First-principles data

We ran r2SCAN0 on PtSTe in No. 216 and found that its computed smallest direct gap is 2.221 eV.
Measurements on unstrained TiRu (Pm-3m) find a volume of 14.47 Å³/atom (diffraction). When B2 TiRu in Pm-3m (-1.5% uniaxial strain along [111]) is calculated with r²SCAN, the volume is 14.4 Å³ per atom.
When Ba₃As₂Bi in No. 189 is calculated with rMS-RPBEl, the volume is 40.4 Å³ per atom.
We ran GGA-PBEsol on Pt₆Pd₂Si in No. 71 (-1% strain applied along the [010] axis) and found that its density of states within about 0.2 eV of the Fermi level is 1.012 states/eV per atom, its energy relative to the unstrained cell is 1.134 meV/atom and its uniaxial stress, positive in tension is -2.635 GPa.
When Pb₄Pd₃ in No. 166 is calculated with HSE06, the density of states within about 0.2 eV of the Fermi level is 0.362 states/eV per atom.
When V₉O₁₇ in No. 2 (biaxially strained by +1.5% in the (001) plane) is calculated with r2SCAN-L, the spin polarisation near the Fermi level is 98.24 %.
We ran PET-OMat-S (machine-learned potential) on Pd₅YGe₂ in No. 71 and found that its formation energy is -0.67 eV per atom.
As measured, BiSCl (Pnma) has a volume of 25.79 Å³/atom (diffraction). When demicheleite-(Cl) (BiSCl) is calculated with LDA, the volume is 24.1 Å³ per atom.
When Zn₄FeSc₂Ge₂ in No. 139 is calculated with r²SCAN, the bulk modulus is 92 GPa.
When SnHgCs₂S₄ in No. 5 is calculated with GGA-PBEsol, the volume is 31.5 Å³ per atom.
We ran GFN1-xTB (tight binding) on Co₃MoSi₄ in No. 146 (remark: without LO-TO splitting) and found that its highest zone-center phonon frequency is 397 cm⁻¹.
When RhC₆N₆H₃ in No. 162 (biaxially strained by +2.4% in the (0001) plane) is calculated with r²SCAN, the volume is 13.9 Å³ per atom.